Simulation summary

According to GGA-PBEsol, a substitutional cesium impurity at the barium site in rhombohedral Ba3NiO4 (barium nickel oxide) (space group R-3c) (1-in-12 replacement) has a calculated largest energy gap near the Fermi level of 0.533 eV and a calculated E_gap (HOMO-LUMO) of 0.000 eV.
At the rVV10 level, tetragonal RuCo2Ni2Si10 (ruthenium cobalt nickel silicide) (space group I4/mmm) (remark: doubtful: it includes the strain energy of another functional's geometry) shows a formation energy of -0.27 eV/atom.
At the r2SCAN meta-GGA level, a neutral vacant magnesium site in trigonal ordered Mg0.25Cd0.75Se (space group P3m1) (32-atom simulation cell) shows a mean outward relaxation of the nearest neighbours around the defect of 0.154 Å and a largest displacement of a host atom of 0.314 Å.
According to GGA-PBEsol, Fe substituting for Co in RhCo3 (space group P63/mmc) (1 in 18) has a density of electronic states g(E) within roughly 0.4 eV on either side of the Fermi level of 1.258 states/eV per atom, a spin polarization ratio near the Fermi energy of -8.16 %, a net spin magnetic moment per cell of 33.74 μB and a maximum spin magnetic moment on a single atom of 2.506 μB.
According to HSE06+D3, rhombohedral BSe (space group R3m) has a calculated band gap E_g of 2.81 eV.
At the HSE06 hybrid DFT level, a neutral yttrium-on-molybdenum antisite in Chevrel-phase Mo6YS8 (30-atom simulation cell) (remark: doubtful: the average over energy may be far from the value at the Fermi level itself, and can even change the other way) shows a density of electronic states g(E) within roughly 0.4 eV on either side of the Fermi level of 0.133 states/eV per atom.
According to r2SCAN meta-GGA, the (100) surface of monoclinic Mn4CuO8 (manganese copper oxide) (space group C2/m) (thickness t = 11.3 Å) (remark: doubtful: it includes the strain energy of another functional's geometry) has a specific surface energy of 0.93 J m-2.
At the r2SCAN meta-GGA level, a neutral W-on-Rh antisite (site 2 of 3) in WRh3 (space group C2/m) (32-atom cell, Rh-rich) shows a formation energy E_f of 1.82 eV.
At the PET-MAD-S 1.6 (machine-learned potential) level, TaPtCuZn (space group F-43m) (remark: without LO-TO splitting) shows a highest Γ-point phonon frequency of 174 cm^-1.
At the HSE06 hybrid DFT level, a film, in (110) orientation, of PtGe2 (platinum germanide) (approximately 11 Å thick, with Ni on the outermost Pt sites) (remark: doubtful) shows an electron work function of 4.71 eV.
According to r2SCAN meta-GGA, a substitutional ruthenium impurity at the indium site in zinc-blende InP (1-in-16 replacement) has a cell parameter a of 5.870 Å, a mean dopant–neighbour distance over the 4 closest atoms of 2.281 Å and a ΔV_atom/V_atom of -1.880 %.
At the N12-SX level, MgCd2Hf3N6 (space group P31m) shows an effective mass of electrons of 0.34 m₀.
At the HSE06 hybrid DFT level, tetragonal intermetallic Zr5Ti4Ir4 (space group I4/m) shows a calculated band gap E_g of 0.00 eV.
According to HSE06 hybrid DFT, a substitutional hafnium impurity at the zirconium site in tetragonal intermetallic ScZrBi (space group I4/mmm) (1-in-10 replacement) has a density of electronic states g(E) within roughly 0.4 eV on either side of the Fermi level of 0.757 states/eV per atom.
At the PET-MAD-S 1.6 (machine-learned potential) level, monoclinic Nb2Ta4Si2C7P (space group Cm) (intermediate pair) (remark: doubtful: the cells may differ in a second way, such as a distortion that only some of them made, so their differences needn't come from the stated change) shows an E(pair) − E(isolated defects) of -1.195 eV.
At the HSEsol level, an isolated sheet of monoclinic SnGeBi4Se8 (space group Cm) (1L) (remark: doubtful) shows an ionisation energy of 6.04 eV.
According to r2SCAN meta-GGA, a neutral tungsten-on-molybdenum antisite in tetragonal NbWMo2Si8 (niobium tungsten molybdenum silicide) (space group I4/mmm) (24-atom simulation cell) has a density of electronic states g(E) within roughly 0.4 eV on either side of the Fermi level of 0.217 states/eV per atom.
At the GGA-PBEsol level, a substitutional cadmium impurity at the platinum site in orthorhombic intermetallic NbPt2 (space group Immm) (1-in-18 replacement) shows a density of electronic states g(E) within roughly 0.4 eV on either side of the Fermi level of 0.541 states/eV per atom.
At the GGA-PBEsol level, a neutral vacant boron site (4-fold site) in tetragonal CeNiB4 (cerium nickel boride) (space group I4/mmm) (relative to the pure elements, supercell of 24 atoms) shows a formation energy E_f of 2.90 eV.
According to DFT-LDA, Au substituting for Si in orthorhombic MgSiN2 (space group Pna21) (6.25% Au) has a net spin magnetic moment per cell of 3 μB and a maximum spin magnetic moment on a single atom of 0.753 μB.
At the HSE06 hybrid DFT level, GeS2 (space group Fdd2) shows a cell parameter a of 10.95 Å, a unit-cell edge length b of 22.79 Å and a unit-cell parameter c of 8.325 Å. Measurements on it find a = 11.66, b = 22.34, c = 6.86 Å (diffraction, on the paper's own axes).
According to r2SCAN+SOC, a neutral vacant lanthanum site in orthorhombic La2RuN3 (lanthanum ruthenium nitride) (space group Immm) (relative to the pure elements, supercell of 30 atoms) (remark: doubtful: it includes the strain energy of another functional's geometry) has a formation energy E_f of 7.19 eV.
At the GGA-PBEsol level, the (11-20) surface of Nb3MoAl2C2 (space group P3m1) (4.6 Å film) shows a density of electronic states g(E) within roughly 0.2 eV on either side of the Fermi level of 0.559 states/eV per atom.
At the BEEF-vdW level, CaMgIn (space group P4/nmm) shows a cell volume per atom of 28.9 Å³/atom.